Calculated properties

* ordered ZrS1.5Se0.5, free-standing 2D crystal: LDA+SOC (remark: doubtful) effective mass of electrons 3.72 m0
* ordered In0.5Ga0.5Te, free-standing 2D crystal: DFT-PBEsol (remark: doubtful) electron affinity (EA) 4.0 eV
* RuCo2PdSi8 (space group P4/mmm, #123), at 2 GPa: vdW-DF density of states within about 0.4 eV of the Fermi energy 0.326 states/eV per atom
* CaMgS2 (space group Fd-3m): DFT (LDA) effective mass of electrons 0.42 m0
* Cd2Zn2S3Se (space group P3m1, #156), on the lattice of Mg2Zn2S3Se: PBE+D3(BJ) calculated minimum vertical band gap 0.795 eV
* Pb2BiNbO6 (space group P4/mmm, #123), at 6 GPa: DFT-r2SCAN density of states within about 0.2 eV of the Fermi energy 0.205 states/eV per atom
* Ag3Sb (space group Pm-3m, #221): PET-MAD-S 1.6 (machine-learned potential) cell volume per atom 19 A^3/atom [observed: Ag3Sb (Pmm2): volume 18.69 Å³/atom (diffraction)]
* La3Ti2N3O4 (space group I-4m2, #119): DFT-PBE m_h* (harmonic average over directions) 0.610 m0
* Co3NiSi8 (space group Pm-3m, #221), -3% biaxial strain in the (110) plane: PW91 calculated band gap 0.0 eV
* NiFePBr, free-standing 2D crystal: DFT-r2SCAN (remark: doubtful) workfunction 4.9 eV
* Y2AuCuSb4 (space group P-4m2, #115), +1% biaxial strain in the (001) plane: DFT-PBEsol density of states within about 0.2 eV of the Fermi energy 0.308 states/eV per atom, energy relative to the unstrained structure 1.372 meV per atom, mean in-plane normal stress in the tension-positive convention 1.015 GPa
* R8 Si (space group R-3, #148), +1% uniaxial strain along [0001]: PET-OMAD-S (machine-learned potential) energy relative to the unstrained structure 0.870 meV per atom, uniaxial stress (+ tensile, − compressive) 1.464 GPa
* Mo3Fe3In2 (space group R-3m): DFT-PBEsol volumetric mass density 9.786 g/cm3, ⟨d_NN⟩ 2.579 Å, a 4.360 Å, cell parameter along the c axis 21.18 Å, avg. NN distance at the In site (14 neighbors) 2.850 Å
* CsKCr4As4 (space group C2/m, #12), at 4 GPa: DFT (LDA) density of states within about 0.2 eV of the Fermi energy 0.308 states/eV per atom
* ZrNb3C4 (space group R-3m, #166), +2% biaxial strain in the (0001) plane: DFT (LDA) density of states within about 0.2 eV of the Fermi energy 0.340 states/eV per atom
* Hf5Zr3Si8 (space group C2): DFT-PBE calculated band gap 0.0 eV
* zinc-blende ScN (space group F-43m): DFT-PBE one-third of the trace of the high-frequency dielectric tensor 6.613, static refractive index n(0) averaged over directions 2.572, birefringence Δn (n_e − n_o) 0.000 [observed: ScN (Fm-3m): electronic permittivity 8.3 (film, spectroscopic ellipsometry), refractive index 2.46]
* HfSiO4 (space group F-43m, #216): GW (G₀W₀@PBE) calculated minimum vertical band gap 6.942 eV
* HfSi2N4 (space group R3m, #160): DFT (LDA) effective mass of electrons 0.33 m0
* Pt2Cu3 (space group R-3m, #166): DFT-PBEsol (remark: doubtful: it includes the strain energy of another functional's geometry) ΔE_f 0.0 eV/atom
* ZrVRuSi2 (space group I-4m2, #119): DFT-PBEsol volumetric mass density 6.576 g/cm3, ⟨d_NN⟩ 2.465 Å, a 3.796 Å, cell parameter along the c axis 10.50 Å, avg. NN distance at the Ru site (8 neighbors) 2.544 Å
* CdC2Se2 (space group Pc, #7): DFT-PBEsol a 5.318 Å, cell parameter along the b axis 4.625 Å, cell parameter along the c axis 7.027 Å, volumetric mass density 5.782 g/cm3, ⟨d_NN⟩ 1.846 Å, conventional unit-cell parameter β 102.0 deg
* TaGe2 (space group I4/mmm), on the lattice of MoGe2: DFT-PBEsol (remark: doubtful: differences from other cells or methods may come from unequal k-meshes, smearings or other settings) lowest ω_opt(Γ) (< 0 if imaginary) 195.6 cm⁻¹
* Li2FeNi3O8 (space group R-3m): SevenNet-l3i5 (machine-learned potential) cell volume per atom 10 A^3/atom
* Er2Mn6P3 (space group I4_1/amd, #141): DFT-PBE ΔE_f -0.6 eV/atom
* LaLi2AlO4 (space group C2/m, #12), at 10 GPa: DFT-PBEsol volumetric mass density 4.634 g/cm3, ⟨d_NN⟩ 1.893 Å, avg. NN distance at the Li site (2 neighbors) 1.838 Å
* GeSc2Se2Te2 (space group I-4m2, #119), at 1 GPa: MACE-MPA-0 (machine-learned potential) cell volume per atom 26 A^3/atom
* Sn2CGe (space group R3m), +1.5% biaxial strain in the (0001) plane: MACE-MPA-0 (machine-learned potential) energy relative to the unstrained structure 3.191 meV per atom, mean in-plane normal stress in the tension-positive convention 1.532 GPa
* Sr2TiHfO6 (space group I4/m, #87): vdW-DF2 (remark: doubtful) m_h* (harmonic average over directions) 1.868 m0
* RuCoPtSi6 (space group Imm2, #44): LAK density of states within about 0.2 eV of the Fermi energy 0.359 states/eV per atom
* Cr2FeCoO6 (space group R3), +1% biaxial strain in the (11-20) plane: DFT-r2SCAN maximum atom-resolved spin moment 3.879 Bohr magnetons
* wurtzite GaN (space group P6_3mc, #186), +2% biaxial strain in the (0001) plane: GW (G₀W₀@PBE) calculated band gap 2.8 eV [observed: unstrained GaN (2H, P63mc): band gap 3.4 eV]